{"compound": "beta-LiAl", "space_group": "Fd-3m", "system": "at 7.5 GPa", "method": "PBEsol", "average DOS within approximately ±0.2 eV of the Fermi level [states/eV per atom]": 0.163, "mean magnitude of the group velocity on the Fermi surface [10⁵ m/s]": 5.358}
{"compound": "TiGeO4", "space_group": "Cmmm", "method": "PBEsol+U", "calculated VBM–CBM gap [eV]": 1.5}
{"compound": "α-NiS", "space_group": "P63/mmc", "system": "+1% uniaxial strain along [1-100]", "method": "LDA", "remark": "doubtful", "mean magnitude of the group velocity on the Fermi surface [10⁵ m/s]": 3.576}
{"compound": "HfC", "space_group": "P63mc", "method": "PET-OMat-S (machine-learned potential)", "average volume per atom [Å³ per atom]": 16}
{"compound": "TiZrSe₂Te₂", "system": "two-dimensional structure", "method": "LDA", "remark": "doubtful", "E_vac − E_F [eV]": 5.2}
{"compound": "hcp Cu", "space_group": "P63/mmc", "system": "+3% uniaxial strain along [11-20], other dimensions held", "method": "EAM (force field)", "remark": "without LO-TO splitting", "highest optical phonon frequency at Γ [cm^-1]": 244}
{"compound": "TiO₂", "space_group": "P4₂/nmc, no. 137", "system": "at 10 GPa", "method": "PBE", "average volume per atom [Å³ per atom]": 10, "observed": "TiO2 (P42/mnm) at ambient pressure: volume = 10.40 Å³/atom (diffraction)"}
{"compound": "GePbCSn", "space_group": "R3m", "method": "MACE-MPA-0 (machine-learned potential)", "remark": "doubtful: it includes the strain energy of another functional's geometry", "enthalpy of formation [eV atom⁻¹]": 0.7}
{"compound": "PtNi3SiGe3", "space_group": "Pm", "system": "on the lattice of CoNi3SiGe3", "method": "r2SCAN", "average DOS within approximately ±0.2 eV of the Fermi level [states/eV per atom]": 0.294}
{"compound": "Mg2ZnO3", "space_group": "P-3m1", "system": "-0.8% uniaxial strain along [0001]", "method": "rigid-ion Morse (force field)", "energy difference ΔE with respect to the unstrained lattice [meV atom⁻¹]": 0.514, "tension-positive uniaxial stress [GPa]": -2.190}
{"compound": "Nb₃TiC₃Si", "space_group": "P3m1, no. 156", "method": "PBE", "enthalpy of formation [eV atom⁻¹]": -0.7}
{"compound": "ScCu₄In₃O₈", "space_group": "C2/m, no. 12", "method": "PBE", "enthalpy of formation [eV atom⁻¹]": -1.4}
{"compound": "CuMnO₂", "space_group": "P-1, no. 2", "method": "PBE", "net magnetization [μ_B/atom]": 0.0}
{"compound": "TiMoN₂", "space_group": "P6₃/mmc, no. 194", "system": "(0001) plane strained biaxially by -3%", "method": "r2SCAN", "lowest zone-centre optic mode frequency (negative when imaginary) [cm^-1]": 138.1}
{"compound": "InSe", "system": "two-dimensional structure", "method": "PBE0@PBE", "conduction band minimum below the vacuum level [eV]": 3.0}
{"compound": "Eu₂FeGa₈", "space_group": "P4/mmm, no. 123", "method": "PBE+U", "enthalpy of formation [eV atom⁻¹]": -0.3}
{"compound": "TiZn₂", "space_group": "P6₃/mmc, no. 194", "system": "lattice fixed to that of MgZn₂", "method": "TPSS", "calculated VBM–CBM gap [eV]": 0.0}
{"compound": "wurtzite GaN", "system": "(0001) plane strained biaxially by +3%", "method": "PBEsol", "lowest zone-centre optic mode frequency (negative when imaginary) [cm^-1]": 139.6, "average ε_∞": 6.136, "directionally averaged long-wavelength refractive index": 2.477, "observed": "unstrained GaN (P63mc): electronic permittivity = 5.35; unstrained GaN (hexagonal, P63mc): refractive index = 2.4"}
{"compound": "BiPSTe₂", "space_group": "R3m, no. 160", "method": "PBE+D3(BJ)", "bulk modulus B_0 [GPa]": 42}
{"compound": "CdZnSn₂O₆", "space_group": "R3, no. 146", "method": "PBEsol", "cell length a [Å]": 5.399, "c [Å]": 14.37, "ρ_calc [g/cm³]": 7.019, "mean nearest-neighbour (NN) spacing [Å]": 2.061, "shortest Zn–neighbor distance in the first coordination shell [Å]": 2.050, "longest center-to-vertex distance in the Zn coordination polyhedron [Å]": 2.286}
{"compound": "InGa₅PAs₅", "space_group": "Cm, no. 8", "system": "(010) plane strained biaxially by -1.5%", "method": "HSE06@PBE", "calculated smallest valence-to-conduction band gap at the same k-point [eV]": 0.948}
{"compound": "Ni₈GeSi₇", "space_group": "Pm, no. 6", "method": "r2SCAN", "average DOS within approximately ±0.4 eV of the Fermi level [states/eV per atom]": 0.264}
{"compound": "Mo₂SSe₂Te", "space_group": "P3m1, no. 156", "method": "rev-vdW-DF2", "enthalpy of formation [eV atom⁻¹]": -0.6}
{"compound": "Zr₂CN", "space_group": "P4/mmm, no. 123", "method": "PET-OMat-S (machine-learned potential)", "average volume per atom [Å³ per atom]": 13}
{"compound": "NiTiO3", "space_group": "R3c", "system": "-1% biaxial strain in the (0001) plane", "method": "rigid-ion Morse (force field)", "energy difference ΔE with respect to the unstrained lattice [meV atom⁻¹]": 2.633, "half-trace of the in-plane stress tensor (compression negative) [GPa]": -4.197}
{"compound": "NaCl-type AgF", "method": "LDA", "mean magnitude of the group velocity on the Fermi surface [10⁵ m/s]": 2.155}
{"compound": "Pt₂Co₂SiSn₃", "space_group": "Pm, no. 6", "method": "PET-OMat-S (machine-learned potential)", "enthalpy of formation [eV atom⁻¹]": -0.3}
{"compound": "Al₂AsSb", "space_group": "P-4m2, no. 115", "system": "+2% strain applied along the [110] axis", "method": "PBEsol", "⟨ε_⊥⟩ [%]": -0.646}
{"compound": "Co₄SiGe₃", "space_group": "Pm, no. 6", "method": "PET-OMat-S (machine-learned potential)", "shear modulus (VRH average) [GPa]": 57.98, "Young's modulus (Voigt–Reuss–Hill average) [GPa]": 154.9, "Poisson's ratio (Voigt–Reuss–Hill average)": 0.336, "polycrystalline longitudinal sound velocity [km s⁻¹]": 5.505, "aggregate shear-wave velocity V_S [km s⁻¹]": 2.735, "Debye temperature Θ_D from the average sound velocity [K]": 389.6}
{"compound": "RuWO5", "space_group": "I4mm", "method": "LDA", "average DOS within approximately ±0.2 eV of the Fermi level [states/eV per atom]": 0.729, "largest local spin magnetic moment μ_spin [μ_B]": 0.001}
{"compound": "AuSn₈Sb", "space_group": "C222, no. 21", "system": "(100) plane strained biaxially by +4.5%", "method": "PBE", "average volume per atom [Å³ per atom]": 30}
{"compound": "TaNbO5", "space_group": "I4mm", "method": "LDA", "remark": "doubtful: it includes the strain energy of another functional's geometry", "enthalpy of formation [eV atom⁻¹]": -2.9}